According to PBE, LuAlO3 (R-3c) has an atomic volume of 10.2 Å3/atom.

According to SevenNet-l3i5+D3(BJ) (machine-learned potential), neutral interstitial titanium (Ti_i) in Ti2MgP2O10 (P21/c, No. 14) (pure-element reservoirs, 30-atom supercell) has an energy of formation of -0.43 eV.

According to PBEsol, an ordered K0.5Na0.5F(11-20) slab (R-3m, No. 166) (5.2 Å thick film) has an average nearest-neighbor distance ⟨d_NN⟩ of 2.349 Å, a slab thickness d between the centres of the outermost atoms of 3.766 Å and a minimum interatomic distance of 2.253 Å.

At the PBEsol+D3(BJ) level, the (11-20) surface of wurtzite AlP (P63mc) (3.9 Å film) (remark: doubtful: it includes the strain energy of another functional's geometry) shows a surface formation energy of 1.01 J/m2.

At the LDA level, a SnGeSi4(010) slab (Imm2, No. 44) (6.0 Å slab, dangling bonds saturated with H) shows a calculated band gap E_g of 1.12 eV.

At the r2SCAN+rVV10 level, magnesium metavanadate (Amm2, No. 38) shows a calculated largest gap near E_F of 2.350 eV and a calculated energy gap between occupied and unoccupied states of 2.350 eV.

According to r2SCAN, Sn2Ge2HfSi3O16 (Pmm2, No. 25) (remark: doubtful: the cell and its end members may not have kept one structure) has a formation energy referenced to the Imm2 phases of SnGeSi2O8 and SnGeHf2O8 of 42.78 meV per atom.

At the r2SCAN+D3(BJ) level, a neutral aluminum vacancy defect (Vac_Al) in GaAlO3 (R3c, No. 161) (cell size N_atoms = 40) shows a net spin magnetic moment per cell of 3 μB and a maximum site-projected spin moment of 0.328 μB.

According to PBEsol, Li substituting for Ag in AgSe (F-43m) (1 in 16) (remark: doubtful: it includes the strain energy of another functional's geometry) has a ΔE_sub of -1.35 eV.

At the PBEsol level, the (10-10) surface of Mg6SeTe5 (P-3m1) (10.7 Å film) shows an average nearest-neighbor distance ⟨d_NN⟩ of 2.720 Å, a slab thickness d between the centres of the outermost atoms of 11.86 Å and a minimum interatomic distance of 2.483 Å.

At the GFN1-xTB (tight binding) level, GeSi5 (P2/m, No. 10) shows an atomic volume of 22.3 Å3/atom.

Experiment gives TiTe2 (1T-CdI2 type, P-3m1) a work function of 5.5 eV ((001) face, very-low-energy electron diffraction). According to LDA, a 2D sheet of 1T-titanium ditelluride (P-3m1, No. 164) (layer count 1) has a work function φ of 5.03 eV.

At the PBEsol level, a neutral oxygen vacancy defect (Vac_O) (next to 1 Cu and 3 Zn) in ZnCuO2 (P3m1, No. 156) (cell size N_atoms = 36) shows an average outward movement of the atoms coordinating the defect site of 0.295 Å and a largest displacement magnitude among host-lattice atoms of 0.326 Å.

At the PBEsol level, Ti2NiPtSi2 (P-4m2) (remark: doubtful: it includes the strain energy of another functional's geometry) shows a formation energy referenced to the F-43m phases of TiNiSi and TiPtSi of 19.04 meV per atom.

According to LDA, a neutral vanadium vacancy defect (Va_V) in V4ScN5 (P4/mmm, No. 123) (cell size N_atoms = 30) has a DOS near E_F (about ±0.4 eV) of 0.558 states/eV per atom, a net spin magnetic moment per cell of 0.005 μB and a maximum site-projected spin moment of 0.002 μB.

According to PET-MAD-S 1.6 (machine-learned potential), an ordered Hf0.5Zr0.5O2(010) slab (P21/m, No. 11) (7.1 Å thick film) has a surface formation energy of 1.23 J/m2.